DFT results

- SnCs2PCl (P-6m2, #187): revTPSS (remark: doubtful: it includes the strain energy of another functional's geometry) formation energy -0.77 eV atom⁻¹
- α-iron: DFT (LDA) compression modulus 256 GPa [expt.: bulk modulus 170 GPa (293 K)]
- boron arsenide (BAs) (P63mc, #186), constrained to the BP lattice: DFT-PBEsol calculated bandgap 0.45 eV [expt.: unstrained BAs (zincblende, F-43m): band gap 1.82 eV]
- LiFeS2O8 (C2/m): HSEsol total magnetic moment per atom 0.42 μB per atom
- NbTaO5 (Pm, #6): DFT-PBEsol lattice parameter along the a axis 3.840 Å, cell length b 3.856 Å, c lattice constant 6.775 Å, D_calc 6.095 g cm⁻³, average nearest-neighbor distance ⟨dNN⟩ 1.923 Å, β (conventional cell) 106.1 °
- ordered Ga0.5Al0.5Sb (P3m1, #156), +1% (11-20) biaxial strain: DFT-PBEsol relative change in the (11-20) interplanar spacing -0.590 %
- ordered Si0.75Sn0.25 (P-4m2, #115), +1.6% (001) biaxial strain: DFT (LDA) (remark: without LO-TO splitting) highest phonon wavenumber at q = 0 (without LO–TO splitting) 445 1/cm
- Al3In2CuO8 (Cm, #8): MACE-MPA-0 (machine-learned potential) Voigt–Reuss–Hill shear modulus 59.71 GPa, Hill-averaged Young's modulus 159.1 GPa
- thortveitite-type In2Ge2O7 (C2/m), +1% uniaxial strain along [001]: GW (G₀W₀@PBE) calculated bandgap 3.70 eV [expt.: unstrained In2Ge2O7 (C2/m): band gap 4.43 eV]
- NbMoS3Se, sheet, +1.5% uniaxial strain along a shortest lattice vector, other dimensions held: DFT-PBEsol N(E) within ~0.2 eV of EF 0.452 states/eV per atom
- Ni3Co3Fe2 (Pmmm, #47), +3% (001) biaxial strain: MEAM (force field) volume per atom 11.6 Å3/atom
- Cs2CuGaCl6 (P-3m1): PBE0 calculated direct band gap 3.472 eV
- ZnMnTa (Ama2, #40): RPBE N(E) within ~0.4 eV of EF 0.920 states/eV per atom
- ordered GeS1.5Te0.5 (Ima2, #46): MACE-MPA-0 (machine-learned potential) (remark: without LO-TO splitting) highest phonon wavenumber at q = 0 (without LO–TO splitting) 289 1/cm
- Ga3AlP2Bi2 (Amm2, #38): DFT-PBE (remark: doubtful) Voigt–Reuss–Hill shear modulus 27.35 GPa, Hill-averaged Young's modulus 69.60 GPa, Poisson's ratio νH in the Hill approximation 0.273, longitudinal sound velocity vl (polycrystalline) 3.951 km s⁻¹, transverse sound velocity vt of the polycrystalline aggregate 2.210 km s⁻¹, Debye temperature from elastic constants 245.5 K
- AlBaS2F (P4/mmm, #123): DFT-PBEsol D_calc 4.389 g cm⁻³, average nearest-neighbor distance ⟨dNN⟩ 2.395 Å, lattice parameter along the a axis 4.841 Å, c lattice constant 3.993 Å, average Ba-site bond length (22 nearest neighbors) 3.568 Å
- Sn3GeSi (R3m): PET-MAD-S 1.6 (machine-learned potential) volume per atom 29.6 Å3/atom
- Mg2AsI (R3m, #160), +1.5% axial strain in the [11-20] direction: PBE+D3(BJ) calculated bandgap 0.72 eV
- ordered Mg0.75Zn0.25O (Pm-3m, #221): DFT-PBEsol formation energy -2.47 eV atom⁻¹
- Al9NbTa2 (C2/m, #12): DFT-PBEsol N(E) within ~0.4 eV of EF 0.169 states/eV per atom
- clinoenstatite (MgSiO3) (P21/c): r²SCAN+rVV10 formation energy -3.12 eV atom⁻¹ [expt.: formation enthalpy -1550 kJ/mol, or -3.21 eV/atom (298 K, Kubaschewski's thermochemical tables)]
- SnCuSc2N4 (P-6m2, #187): DFT-PBEsol volume per atom 13.1 Å3/atom
- AlInO3 (R32, #155): HSE06@PBE calculated bandgap 3.89 eV
- Mo2W (Fmmm, #69): DFT-PBEsol volume per atom 15.5 Å3/atom
- HgK2O2 (I4/mmm, #139): DFT-PBEsol volume per atom 20.6 Å3/atom [expt.: volume 21.42 Å³/atom (diffraction)]
- calcium disilicide (CaSi2) (P4132, #213): PET-OMAD-S (machine-learned potential) compression modulus 65 GPa
- Ru5W2Ta3 (P2/m, #10), under 8 GPa pressure: DFT-PBE largest W–ligand distance in the first coordination shell 2.970 Å, ΔV/V -2.782 %
- ZrHfSi2Se8 (C222, #21): DFT-PBEsol formation energy -0.60 eV atom⁻¹
- GaAgOS (Pmm2, #25), -1.2% (010) biaxial strain: DFT-PBEsol largest S–ligand distance in the first coordination shell 2.489 Å, relative change in the (010) interplanar spacing 1.162 %
- ordered In0.5Ga0.5P (P63mc, #186), under 2 GPa pressure: PET-OMat-S (machine-learned potential) volume per atom 21.5 Å3/atom
- AgCu2N (P4/mmm): PET-OMat-S (machine-learned potential) (remark: without LO-TO splitting) highest phonon wavenumber at q = 0 (without LO–TO splitting) 666 1/cm
- tungsten telluride (WTe2), atomically thin sheet: revPBE wavenumber of the lowest-lying optical phonon at the Brillouin zone centre (negative if imaginary) 117.6 1/cm